Simulation summary

Compound; Symmetry; experiment; Method; V/N [Å^3/atom]
tetragonal CuAu₄Al₃; I4/mmm, #139; -; DFT (r2SCAN); 15.6
NaCd2GaTe4; I-42m; -; r2SCAN+rVV10; 34.1
BaSrAuGe3; Fmmm; -; DFT (r2SCAN); 26.6
MgIn4Sn; P-6m2; -; DFT (r2SCAN); 25.5
triclinic C₈H₂₄La₂O₂₀P₄; P1̄, #2; -; r2SCAN+rVV10; 9.7
monoclinic CuAu₄; C2/m, #12; -; DFT (r2SCAN); 16.4
triclinic C₉H₁₂N₂O₃; P1̄, #2; -; r2SCAN+rVV10; 8.4
KAlO2; Fd-3m; KAlO2 (Pbca): volume 14.35 Å³/atom (300 K, diffraction); DFT (r2SCAN); 15.9
monoclinic Rb₂Y₂NpO₆; C2/m, #12; -; DFT (r2SCAN); 18.9
orthorhombic Cs₂CuMoS₄; Fddd, #70; -; r2SCAN+rVV10; 29.4
monoclinic Cu₅Au₅Al₂; C2/m, #12; -; DFT (r2SCAN); 14.5
HgMo₆S₈ Chevrel phase; -; -; DFT (r2SCAN); 18.7
orthorhombic TaWMo; Fmm2, #42; -; DFT (r2SCAN); 16.4
orthorhombic LiNiAsO₄; Imma, #74; -; r2SCAN+U; 9.6
cubic YNiRhSn; F4̄3m, #216; -; DFT (r2SCAN); 17.5
monoclinic RbNpO₄; P2₁/c, #14; -; DFT (r2SCAN); 17.4
monoclinic CsAcTiO₄; P2₁/m, #11; -; DFT (r2SCAN); 21.7
orthorhombic Ba₂RhIrSn₄; Amm2, #38; -; DFT (r2SCAN); 26.8
triclinic CsSnSeS₂; P1̄, #2; -; r2SCAN+rVV10; 31.1
monoclinic Sc₂V₂C₃; C2/m, #12; -; DFT (r2SCAN); 12.3
orthorhombic SrSn₂Se₄; I222, #23; SrSn2Se4 (Fdd2): volume 28.99 Å³/atom (293 K, diffraction); r2SCAN+rVV10; 29.4
monoclinic Cu₃Mo₂O₈(OH)₂; P2₁/c, #14; volume 12.34 Å³/atom (diffraction); DFT (r2SCAN); 12.3
tetragonal Zr₄ZnSi; P4/mcc, #124; -; DFT (r2SCAN); 19.8
tetragonal ScPd₂Zn; P4/mmm, #123; -; DFT (r2SCAN); 15.8
MnPd6Al; P4/mmm; -; DFT (r2SCAN); 14.7
orthorhombic Tl₂GaBr₃; Immm, #71; -; r2SCAN+rVV10; 33.9
orthorhombic TiCu₂; Cmcm, #63; -; DFT (r2SCAN); 13.1
monoclinic BaSr₂Mn₂Si₄O₁₄; C2, #5; volume 12.64 Å³/atom (diffraction); r2SCAN+U; 12.8
triclinic CrSn₂F₆; P1̄, #2; -; r2SCAN+U+rVV10; 15.4
monoclinic C₁₁H₁₄ClNOS; P2₁, #4; -; r2SCAN+rVV10; 9.9
tetragonal ScHfAu₂; P4/mmm, #123; -; DFT (r2SCAN); 19.4
monoclinic KTlV₂O₆; C2/c, #15; -; DFT (r2SCAN); 17.5